Calculated properties

compound	symmetry	theory	shear modulus [GPa]	Young's modulus of elasticity [GPa]	measured
monoclinic MnFe4SiB2	C2/m, monoclinic	r²SCAN	127	314	-
LiV2N3	Cmcm	PBEsol	67	177	-
rhombohedral GaGeSe	R-3m, rhombohedral	r2SCAN+rVV10	24	60	-
monoclinic Fe4Co5Ge	C2/m, monoclinic	r²SCAN	113	286	-
hexagonal HfPtGa	P-62c, hexagonal	r²SCAN	88	226	-
Y2Si2O7	P21/m	r2SCAN+rVV10	63	161	Y2Si2O7 (C2/m): shear modulus = 65 GPa; Y2Si2O7 (beta (type C), C2/m): Young's modulus = 188 GPa (ceramic, 300 K, nanoindentation)
Fe2AlSi	Pm-3m	r²SCAN	142	355	-
rhombohedral AgPb15Zr16O48	R3, rhombohedral	r²SCAN	52	134	-
GdCo2Ni2B	Cmm2	r²SCAN	69	182	-
pirquitasite (Ag2ZnSnS4)	I-4, tetragonal	r2SCAN+rVV10	15	43	-
V4Ga2CN	P-3m1	r²SCAN	125	309	-
Ta5Nb2	I4/mmm	r²SCAN	50	139	-
Be2GeSiP4	I-4	r2SCAN+rVV10	74	176	-
orthorhombic K2MgSe2	Ibam, orthorhombic	r2SCAN+rVV10	10	27	-
orthorhombic V20Si4C7P	Cmm2, orthorhombic	r²SCAN	174	421	-
orthorhombic NdMnO3	Pnma, orthorhombic	r2SCAN+U	69	180	-
orthorhombic CaGeSe2	Pnma, orthorhombic	r2SCAN+rVV10	14	36	-
hexagonal Nb5Ga4	P63/mcm, hexagonal	LDA	99	252	-
Tm2Mo2C3	C2/m	r²SCAN	91	233	-
triclinic Sr8Cr7WO32	P1, triclinic	r²SCAN	28	73	-
Hf4Al3	P6/mmm	r²SCAN	98	233	-
orthorhombic Ac3Au11	Immm, orthorhombic	r2SCAN+rVV10	23	65	-
monoclinic Pb5S2Br6	C2/m, monoclinic	r2SCAN+rVV10	12	31	-
CdI2-type GeI2	P-3m1, trigonal	r2SCAN+U+rVV10	11	27	-